Computed values

rhombohedral Mg₂IrAl₃ [R3̄m], point defect Ag(Ir), on 1 of 8 sublattice sites by r²SCAN => unit-cell parameter a 5.266 angstrom, c lattice constant 12.57 angstrom, avg. dopant–NN distance (6 neighbors) 2.650 angstrom, relative change in mean atomic volume 1.024 %
NiAs-type AlP [P63/mmc], Cr substituting for Al, 1 in 18 by r²SCAN => unit-cell parameter a 3.597 angstrom, c lattice constant 5.687 angstrom, avg. dopant–NN distance (6 neighbors) 2.505 angstrom, relative change in mean atomic volume -0.357 %
NbMoN2 [P-6m2] by r²SCAN => unit-cell parameter a 2.911 angstrom, c lattice constant 5.701 angstrom
La2Ir4NiGe3 [P-4m2], Pt substituting for Ir (site 2 of 3), 1 in 12 by r²SCAN => unit-cell parameter a 4.207 angstrom, c lattice constant 10.36 angstrom, avg. dopant–NN distance (4 neighbors) 2.546 angstrom, relative change in mean atomic volume 0.235 %
trigonal Mg₂Ti₄CN [P3̄m1] by r²SCAN => unit-cell parameter a 3.074 angstrom, c lattice constant 14.70 angstrom, volumetric mass density 3.674 g/cc, mean NN distance 2.337 angstrom, shortest interatomic distance 2.081 angstrom
tetragonal Hf₂TiInC [P4/mmm] by r²SCAN => unit-cell parameter a 4.504 angstrom, c lattice constant 4.244 angstrom
Y2Co17 [R-3m], Ru substituting for Co (14-fold site), 1 in 34 by r²SCAN => unit-cell parameter a 8.285 angstrom, c lattice constant 12.14 angstrom, avg. dopant–NN distance (14 neighbors) 2.652 angstrom, relative change in mean atomic volume 0.795 %
monoclinic disodium trithiocarbonate [C2/c], point defect Zn(Na), on 1 of 12 sublattice sites by r²SCAN => unit-cell parameter a 10.12 angstrom, unit cell dimension b 6.273 angstrom, c lattice constant 8.469 angstrom, avg. dopant–NN distance (8 neighbors) 2.759 angstrom, relative change in mean atomic volume -0.922 %
rhombohedral Sc₂SbS [R3m] by r²SCAN => unit-cell parameter a 3.821 angstrom, c lattice constant 20.30 angstrom
tetragonal Ti₆Ga₂C [P4/mmm] by r²SCAN => unit-cell parameter a 4.127 angstrom, c lattice constant 7.978 angstrom
beta-dialuminium titanium pentaoxide by r²SCAN => unit-cell parameter a 3.596 angstrom, unit cell dimension b 9.348 angstrom, c lattice constant 9.665 angstrom, volumetric mass density 3.717 g/cc, mean NN distance 1.850 angstrom, avg. distance from Al to its 6 NNs 1.916 angstrom; vs experiment: a = 3.593, b = 9.431, c = 9.637 Å (orthorhombic pseudobrookite type, powder, 300 K, Cmcm setting, time-of-flight neutron diffraction, on the paper's own axes), density 3.702 g/cm³
orthorhombic Ca₂MgSe₃ [Immm], point defect S(Se) (site 2 of 2), on 1 of 15 sublattice sites by r²SCAN => unit-cell parameter a 4.065 angstrom, unit cell dimension b 5.821 angstrom, c lattice constant 12.21 angstrom, avg. dopant–NN distance (6 neighbors) 2.829 angstrom, relative change in mean atomic volume -0.847 %
orthorhombic MgSb₂ [Cmce] by r²SCAN => unit-cell parameter a 8.824 angstrom, unit cell dimension b 9.258 angstrom, c lattice constant 12.63 angstrom, volumetric mass density 5.171 g/cc, mean NN distance 2.876 angstrom, avg. distance from Sb to its 7 NNs 3.159 angstrom
hexagonal Hf₂Fe₃Pt [P6₃/mmc], point defect Ru(Fe), on 1 of 18 sublattice sites by GGA-PBEsol (remark: doubtful) => unit-cell parameter a 4.883 angstrom, c lattice constant 8.351 angstrom, avg. dopant–NN distance (12 neighbors) 2.725 angstrom, relative change in mean atomic volume 0.815 %
hexagonal GdCd₂ [P6/mmm], point defect Lu(Gd), 16.7% Lu substitution by GGA-PBEsol => unit-cell parameter a 4.902 angstrom, c lattice constant 3.372 angstrom, avg. dopant–NN distance (14 neighbors) 3.294 angstrom, relative change in mean atomic volume -0.727 %
Ag5Pb2O6 [P-31m], Bi substituting for Ag (3-fold site), 1 in 10 by r²SCAN => unit-cell parameter a 6.063 angstrom, c lattice constant 6.549 angstrom, avg. dopant–NN distance (3 neighbors) 2.110 angstrom, relative change in mean atomic volume 5.239 %
monoclinic Li₂Ta₃N₅ [C2/m], point defect Nb(Ta) (site 2 of 3), 5.56% Nb substitution by r²SCAN => unit-cell parameter a 9.840 angstrom, unit cell dimension b 4.198 angstrom, c lattice constant 9.633 angstrom, avg. dopant–NN distance (6 neighbors) 2.200 angstrom, relative change in mean atomic volume 0.291 %
Ba2Au [I41/amd], Ni substituting for Au, 1 in 8 by r²SCAN => unit-cell parameter a 9.436 angstrom, c lattice constant 13.39 angstrom, avg. dopant–NN distance (6 neighbors) 3.111 angstrom, relative change in mean atomic volume -1.743 %
NbMo2Se2Te4 [P3m1] by r2SCAN+rVV10 => unit-cell parameter a 3.513 angstrom, c lattice constant 21.20 angstrom
WAlO4 [C2/m], As substituting for O (site 3 of 3), 1 in 24 by HSE => unit-cell parameter a 9.289 angstrom, unit cell dimension b 5.849 angstrom, c lattice constant 4.667 angstrom, avg. dopant–NN distance (3 neighbors) 2.370 angstrom, relative change in mean atomic volume 7.130 %
rhombohedral Nb₄W₃ [R3̄m] by r²SCAN => unit-cell parameter a 4.575 angstrom, c lattice constant 19.58 angstrom
tetragonal NiCu₃ [I4/mmm] by r²SCAN => unit-cell parameter a 3.570 angstrom, c lattice constant 13.96 angstrom, volumetric mass density 9.307 g/cc, mean NN distance 2.495 angstrom, shortest interatomic distance 2.494 angstrom
Sr2CdAg4Ga3 [P-4m2] by r²SCAN => unit-cell parameter a 4.509 angstrom, c lattice constant 11.11 angstrom, volumetric mass density 6.823 g/cc, mean NN distance 2.803 angstrom, avg. distance from Cd to its 4 NNs 2.766 angstrom
orthorhombic YScInN₃ [Pmmn], point defect Ge(In), on 1 of 8 sublattice sites by r²SCAN => unit-cell parameter a 3.313 angstrom, unit cell dimension b 4.716 angstrom, c lattice constant 9.887 angstrom, avg. dopant–NN distance (6 neighbors) 2.323 angstrom, relative change in mean atomic volume -0.252 %